Calculated properties

## trigonal Ba$_2$CaSe$_3$ [P-3m1, trigonal]
DFT-PBEsol results
θ$_D$ from the mean sound velocity: 237.1 K

## monoclinic MgSiPAs [Cc, monoclinic]
DFT-PBEsol results
θ$_D$ from the mean sound velocity: 371.7 K

## orthorhombic In$_3$PAs$_2$ [Imm2, orthorhombic]
PET-OMAD-S (machine-learned potential) results
θ$_D$ from the mean sound velocity: 249.4 K

## orthorhombic Al$_3$PAsSb [C222$_1$, orthorhombic]
PET-OMAD-S (machine-learned potential) results
θ$_D$ from the mean sound velocity: 361.4 K

## tetragonal NbCuRhAl [P4mm, tetragonal]
DFT-PBEsol results
θ$_D$ from the mean sound velocity: 455.1 K

## orthorhombic V$_6$AlGe [Amm2, orthorhombic]
DFT-PBEsol results
θ$_D$ from the mean sound velocity: 497.4 K

## monoclinic AgCoSeS [Cm, monoclinic]
DFT-PBEsol results
θ$_D$ from the mean sound velocity: 249.2 K

## Ta2Sn [I4/mmm]
DFT-r2SCAN results
θ$_D$ from the mean sound velocity: 315.6 K

## hexagonal HfIrGe [P-6m2, hexagonal]
DFT-HSE06 results
θ$_D$ from the mean sound velocity: 331.9 K
lab value: HfIrGe (Pnma): Debye temperature = 301 K (polycrystal, calorimetric, T^3 term of low-temperature specific heat)

## cubic BaMg$_3$O$_4$ [Pm-3m, cubic]
vdW-DF2 results
θ$_D$ from the mean sound velocity: 546.5 K

## cubic K$_3$TlF$_4$ [Pm-3m, cubic]
PET-MAD-S 1.6 (machine-learned potential) results
θ$_D$ from the mean sound velocity: 248.5 K

## Rb3Ag2AuCl6 [C2/m]
DFT-PBEsol results
θ$_D$ from the mean sound velocity: 60.61 K

## tetragonal Hf$_2$WIn [P4/mmm, tetragonal]
DFT-r2SCAN results
θ$_D$ from the mean sound velocity: 273.0 K

## AuSbS2 [P-1]
DFT-PBEsol results
θ$_D$ from the mean sound velocity: 139.5 K

## orthorhombic Ir$_3$PtAl$_4$ [Pmmm, orthorhombic]
DFT-PBEsol results
θ$_D$ from the mean sound velocity: 403.0 K

## La2AsTe [P4/mmm]
DFT-HSE06 results
θ$_D$ from the mean sound velocity: 253.8 K